Simulation summary

Boltzmann equation in r2SCAN gives CuIn2AsTe2 [I-4m2] a mean width of the phonons, as a share of their frequency, in r2SCAN at 300 K of 1.3 %.
r²SCAN predicts that LiIr [P-6m2] has a formation energy of -0.26 eV/atom.
r2SCAN, from the optical spectrum gives W3B2 [I41/amd] a plasma energy of the free electrons of 6.26 eV.
r²SCAN gives Ba2CuZn [P63/mmc] a phonon-limited resistivity at 300 K along the best direction in r2SCAN, with any correction for spin-orbit coupling of 44.11 μΩ cm.
r²SCAN predicts that the (100) surface plane of orthorhombic SrNbO3 has a surface energy of 1.46 J/m2.
DD-RSH-CAM with spin-orbit coupling predicts that Sr6BiAl(BO3)6 [R-3] has a theoretical excess of the least direct gap over the band gap by DD-RSH-CAM of 0.08 eV.
r²SCAN predicts that Mn5Ni8Sn3 [R-3m] has a density of 8.55 g/cm³, an energy above competing phases of 22 meV/atom, a cohesive energy of 4.19 eV/atom and a states at Fermi level of 0.56 per eV per atom.
HSE gives Cu2MgSiTeS3 [Cm] a theoretical least direct gap of 2.23 eV.
GGA-PBEsol predicts that the (102) surface plane of KBaCu2Te4 [I4mm] has a surface energy of 0.38 J/m2.
r²SCAN gives SrCa3Ni [Pnma] a magnetic moment of 0.00 μB/atom.
r²SCAN gives wurtzite GaP [P63mc] a lattice thermal conductivity in its best direction at 300 K by the Boltzmann equation in r2SCAN of 111.19 W/(m K).
PBEsol, from the optical spectrum gives Sc3GeS2 [Immm] (wavelength: 633, thickness: 10) a plasma energy of the free electrons of 4.15 eV.
HSE predicts that CdAlBiTe [R3m] has a lattice thermal conductivity along a at 300 K by the Boltzmann equation in HSE06 of 7.65 W/(m K), a lattice thermal conductivity along b at 300 K by the Boltzmann equation in HSE06 of 7.65 W/(m K), a lattice thermal conductivity along c at 300 K by the Boltzmann equation in HSE06 of 6.62 W/(m K), a free path beyond which half of the heat is carried at 300 K by the Boltzmann equation in HSE06 of 105.3 nm, a mean lattice thermal conductivity with one isotope of each element at 300 K by the Boltzmann equation in HSE06 of 7.40 W/(m K) and a share of the heat-carrying phonons' scattering that is by four-phonon collisions at 300 K by the Boltzmann equation in HSE06 of 20.9 %.
r²SCAN gives Zr3AlC [Pm-3m] a formation energy of -0.60 eV/atom.
r²SCAN gives Zr8Sn4CN3 [P-3m1] a bulk modulus of 146 GPa.
r²SCAN gives Tm2Ta3Si4 [P21/c] a bulk modulus of 163 GPa.
a learned potential, in random cells that it relaxed and DFT didn't gives AgZnGaS3 [Cm] (pair: Ag Zn) an ordering energy by a learned potential, in cells that it relaxed and DFT didn't of 29 meV per atom.
r²SCAN gives ordered Ba0.2Sr0.8O [C2/m] a formation energy of -2.92 eV/atom.
r2SCAN+rVV10 predicts that Sb2SeCl [R-3m] has a volume of 29.4 Å³/atom.
phonons at Γ and the response to a field (r2SCAN+rVV10) predicts that Zn3In2Te6 [C2] (temperature: 900, bands: hse06, carriers: electrons, doping: 19) has a static permittivity, as AMSET was given it of 11.5 and a polar phonon's effective energy of 21 meV.
HSE06 with independent particles predicts that Rb2PuSe3 [C2/m] has an electronic permittivity by independent particles on HSE06's bands of 5.55 and an absorption coefficient at 248 nm on HSE06's bands of 54.34 per μm.
r²SCAN predicts that the (10-11) surface plane of YNiIn [P-62m] (no spin) has a surface energy of 1.34 J/m2.
r2SCAN+rVV10 gives Nd4Sb3 [I-43d] a volume of 30.2 Å³/atom. Experiment gives Nd4Sb3 (I-43d) a volume of 29.72 Å³/atom (diffraction).
r²SCAN gives MnCoB2 [Pmc21] a largest atomic moment of 2.19 μB, a magnetisation of 0.84 T, a size of the spin polarisation at Fermi level of 49 % and a lead of parallel spins over the best other order of 48 meV per magnetic atom. When Co0.5Mn0.5B (alloy, Pnma) is measured, the saturation moment per atom is 0.4245 μB (VSM).
HSE gives Rb2NaMnF6 [I4/mmm] a formation energy of -2.90 eV/atom.
GGA-PBEsol predicts that BaRhBi2 [Cmcm] has a bulk modulus of 59 GPa.
r²SCAN gives HfAl4C4 [P-3m1] a magnetic moment of 0.00 μB/atom.
r2SCAN+rVV10 gives MgCd3S4 [P-43m] a theoretical least direct gap of 2.09 eV.
HSE06 with spin-orbit coupling where it matters, over all directions predicts that rock-salt PbSe [Fm-3m] (carriers: electrons) has an electron effective mass of 0.07 m_e. In experiments on it, the electron mass is 0.3 m_e (density-of-states).
r2SCAN+rVV10 predicts that Ba3Hf2O7 [I4/mmm] has a theoretical band gap of 4.15 eV.
linear response in PBEsol gives Zr5N6 [C2/m] an electron-phonon coupling λ of 0.65.
r²SCAN gives Han purple (BaCuSi2O6) [I4/mmm] a magnetic moment of 0.00 μB/atom.